Simulation summary

M'-yttrium tantalate
functional: DFT-HSE06
computed band gap: 5.76 eV
experimental value: band gap 5.1 eV (powder, absorption edge and luminescence excitation)

dolomite CaMg(CO3)2 in R-3
functional: DFT-HSE06
computed band gap: 7.23 eV

chalcopyrite silver aluminum telluride
functional: HSE06, corrected for spin-orbit coupling
computed band gap: 1.89 eV
experimental value: band gap 2.2 eV (chalcopyrite)

lithium metasilicate (Li2SiO3) in #36, structure from r2SCAN relaxation
functional: DD-RSH-CAM
computed band gap: 9.85 eV